fluorite-type In₂Pt, (111) biaxial strain, ε = +2.4% by GGA-PBEsol (remark: without LO-TO splitting) -> highest optical phonon frequency at Γ 140 cm-1
monoclinic LaNa₂S₃ScSe (space group Pm) by MACE-MPA-0 (machine-learned potential) (remark: without LO-TO splitting) -> highest optical phonon frequency at Γ 265 cm-1
rhombohedral InZn₂ (space group R-3m) by LDA+SOC -> near-Fermi-level density of states (DOS, window half-width ≈ 0.2 eV) 0.369 states/eV per atom, mean Fermi velocity ⟨v_F⟩ 11.37 10⁵ m/s
rhombohedral IrRbSe₂ (space group R3m) by GGA-PBEsol (remark: without LO-TO splitting) -> highest optical phonon frequency at Γ 219 cm-1
brookite TiO2 (space group Pbca), +1.6% uniaxial strain along [001], other dimensions held by r²SCAN -> lowest ω_opt(Γ) (< 0 if imaginary) 111.6 cm-1, average ε_∞ 6.325, static refractive index n(0) averaged over directions 2.515; vs lab value: unstrained TiO2 (brookite, Pbca): refractive index 2.64; unstrained TiO2 (rutile, P42/mnm): electronic permittivity 7.37 (weighted mean over directions)
monoclinic Bi₄Cl₄OSSe₂ (space group Cm) by DFT-LDA -> directionally averaged hole effective mass (harmonic mean) 0.881 mₑ
trigonal F₂INa₃ (space group P-3m1) by GGA-PBEsol (remark: without LO-TO splitting) -> highest optical phonon frequency at Γ 282 cm-1
In2Ga2SSe3 (space group Pm) by r2SCAN+D3(BJ) (remark: without LO-TO splitting) -> highest optical phonon frequency at Γ 303 cm-1
tetragonal CoCu₂InSe₄ (space group I-42m) by r2SCAN+rVV10 -> near-Fermi-level density of states (DOS, window half-width ≈ 0.2 eV) 0.456 states/eV per atom, DOS spin polarization near E_F 44.21 %, max. atomic spin moment m_s 2.209 μB
WC-type MoN, +2.25% shear deformation between [1-100] and [11-20] by r²SCAN -> lowest ω_opt(Γ) (< 0 if imaginary) 497.0 cm-1
orthorhombic BeSSe₂Zn₂ (space group Imm2) by DFT-LDA -> electron effective mass m* 0.15 mₑ
tetragonal ClF₄NO (space group I4cm), pressurized to 3 GPa by DSH -> theoretical band gap 6.53 eV
orthorhombic AgCNS (space group Pnnm) by HSE -> theoretical min. direct gap 3.552 eV
Hf2ZrN (space group Immm) by r²SCAN -> volume per atom 17.7 A^3/atom
cubic MgPdRhY (space group F-43m), at the lattice parameters of MgYPdAu by M06-SX -> theoretical band gap 0.00 eV
cubic Co₇Ge (space group Fm-3m) by GGA-PBEsol -> lowest ω_opt(Γ) (< 0 if imaginary) 105.3 cm-1
Cs4BeP2 (space group R-3m) by r2SCAN+D3(BJ)-ATM -> directionally averaged hole effective mass (harmonic mean) 1.258 mₑ
rhombohedral GaNTi₂ (space group R3m) by PET-OMAD-S (machine-learned potential) -> E_f -1.33 eV/atom
monoclinic CoIr₃Nb₂ (space group C2/m) by HSE -> near-Fermi-level density of states (DOS, window half-width ≈ 0.4 eV) 0.625 states/eV per atom, DOS spin polarization near E_F -6.94 %, max. atomic spin moment m_s 2.082 μB
CdPbS2 (space group R3m) by MACE-MPA-0 (machine-learned potential) (remark: without LO-TO splitting) -> highest optical phonon frequency at Γ 270 cm-1
tetragonal AgF₈LuSr₂ (space group I4/mmm) by WC -> E_f -3.43 eV/atom
monoclinic KNbO₆Y₂ (space group C2/m) by r²SCAN (remark: without LO-TO splitting) -> highest optical phonon frequency at Γ 800 cm-1
monoclinic C₄O₆ (space group P2₁/c) by rVV10 -> theoretical band gap 3.33 eV
Cu2CdSnSe3Te (space group Cm) by DFT-LDA (remark: without LO-TO splitting) -> highest optical phonon frequency at Γ 220 cm-1
rhombohedral Mg₂SSe₄Zn₃ (space group R3m), (10-10) biaxial strain, ε = -1.6% by GGA-PBEsol -> total energy per atom referenced to zero strain 3.701 meV atom⁻¹, average of the two in-plane principal stresses (tension taken as positive) -1.617 GPa
tetragonal Ag₂YZn₂ (space group I4/mmm), (110) biaxial strain, ε = +1.2% by GGA-PBEsol -> lowest ω_opt(Γ) (< 0 if imaginary) 95.29 cm-1
triclinic AlCu₂InS₂Se₂ (space group P1) by TM -> volume per atom 21.0 A^3/atom
tetragonal B₄BiP₂Sb (space group P-4m2) by r²SCAN -> lowest ω_opt(Γ) (< 0 if imaginary) 91.32 cm-1
chalcopyrite As₂MgSi, (001) biaxial strain, ε = +1.5% by GGA-PBEsol -> theoretical band gap 0.94 eV; vs lab value: unstrained As2MgSi (I-42d): optical gap 1.83 eV (at an unstated temperature)
orthorhombic CsH₄PdRb (space group Pmmm) by GGA-PBEsol -> electron effective mass m* 0.31 mₑ
NbCoNiAl (space group F-43m), -1% uniaxial strain along [111] by WC -> magnetic moment 0.16 Bohr magnetons per atom
Ba2HfZrSi2O10 (space group P-1) by OFR2 -> electron effective mass m* 1.09 mₑ